DFT results

## reedmergnerite (NaSi3BO8)
PBE0, Reuss's bound, as under hydrostatic pressure results
bulk modulus K: 66 GPa
experimental value: bulk modulus 69.8 GPa (triclinic feldspar, B ordered in T1o, single crystal, 300 K, high-pressure single-crystal X-ray diffraction)

## dolerophanite (copper(II) oxysulfate)
r2SCAN meta-GGA results
theoretical E_gap: 0.85 eV

## YAB (yttrium aluminium borate) in No. 155
DFT (PBEsol) results
bulk modulus K: 196 GPa

## tolbachite (copper dichloride) in No. 12
HSE06+D3 results
theoretical minimum direct energy gap: 2.89 eV

## cubic Li2ZnGe in No. 216
r2SCAN meta-GGA results
formation enthalpy: -0.36 eV atom⁻¹

## 2H-tungsten(IV) selenide in No. 194
AM05 results
remark: it relaxed far from the starting structure
average volume per atom: 31.6 Å^3/atom
experimental value: volume 20.15 Å³/atom (diffraction)

## CrB-type ZrPd
PET-MAD (a learned potential that was trained on r²SCAN), at its own relaxed structure and not DFT's results
formation enthalpy: -0.69 eV atom⁻¹
experimental value: ZrPd (Cm): formation enthalpy -122.6 kJ/mol (high-temperature mixing calorimetry at 1400 K)

## bcc elemental potassium
PBE+D3 results
v_L: 2.56 km s⁻¹
transverse sound velocity: 1.27 km s⁻¹
Θ_D: 97.0 K
experimental value: longitudinal speed of sound 2600 m/s (bcc, 293 K), transverse speed of sound 1230 m/s (at 12 MHz), Debye temperature 99 K (calorimetric, average over temperature range)

## baddeleyite-type hafnium dioxide, geometry optimized with r2SCAN
DD-RSH-CAM with spin-orbit coupling results
theoretical minimum direct energy gap: 6.85 eV
experimental value: smallest direct gap 5.61 eV (monoclinic, powder, 300 K, diffuse reflectance)

## gamma-copper monochloride
MS2 results
theoretical E_gap: 0.65 eV
experimental value: band gap 3.4 eV (sphalerite, 4.2 K, direct)

## hexagonal pentatitanium trisilicide in No. 193
r²SCAN+D4 results
average volume per atom: 15.2 Å^3/atom
experimental value: volume 15.57 Å³/atom (diffraction)

## X2-yttrium monosilicate in No. 15
HSE06 hybrid DFT results
remark: of the electrons alone, at long wavelengths
n: 1.77
Δn: 0.0216
experimental value: refractive index 1.8 (monoclinic C, single crystal)

## hcp technetium
HSE06+D3 results
elastic constant C33: 674 GPa
elastic constant C44: 112 GPa
elastic constant C66: 147 GPa

## orthorhombic potassium triniobate in No. 63
r²SCAN+rVV10 results
remark: without LO-TO splitting
highest optical phonon frequency at Γ: 997 cm-1

## tetragonal lanthanum copper oxytelluride in No. 129, geometry optimized with r2SCAN
PBEsol-1/2 results
theoretical E_gap: 2.24 eV
experimental value: band gap 2.31 eV (293 K, optical absorption edge)

## cotunnite-type SrH2 in Pnma
r²SCAN+D4 results
formation enthalpy: -0.71 eV atom⁻¹
experimental value: formation enthalpy -177 kJ/mol (α, PbCl2 type, 298 K)